Calculated properties

BaMoO$_{4}$ [No. 11] by PET-MAD-S 1.6 (machine-learned potential) (remark: without LO-TO splitting) -> highest Γ-point phonon frequency 903 cm⁻¹ [expt.: BaMoO4 (I41/a): highest zone-centre phonon = 892 cm⁻¹ (spontaneous Raman)]
Rh$_{2}$PtIn [No. 139] by PBEsol (remark: without LO-TO splitting) -> highest Γ-point phonon frequency 221 cm⁻¹
YPdBC [No. 129] by PET-MAD-S 1.6 (machine-learned potential) (remark: without LO-TO splitting) -> highest Γ-point phonon frequency 1169 cm⁻¹
SrSc$_{2}$In$_{3}$ [No. 123] by PBEsol (remark: without LO-TO splitting) -> highest Γ-point phonon frequency 190 cm⁻¹
MgGdAg [No. 189] by PBEsol (remark: not the ground state; without LO-TO splitting) -> highest Γ-point phonon frequency 251 cm⁻¹
TiTaNiAu [No. 99] by PBEsol (remark: without LO-TO splitting) -> highest Γ-point phonon frequency 266 cm⁻¹
MgNiIn [No. 62] by PBEsol (remark: without LO-TO splitting) -> highest Γ-point phonon frequency 276 cm⁻¹
Ti3MoGa2 [Cmmm] by PET-OMAD-S (machine-learned potential) (remark: without LO-TO splitting) -> highest Γ-point phonon frequency 303 cm⁻¹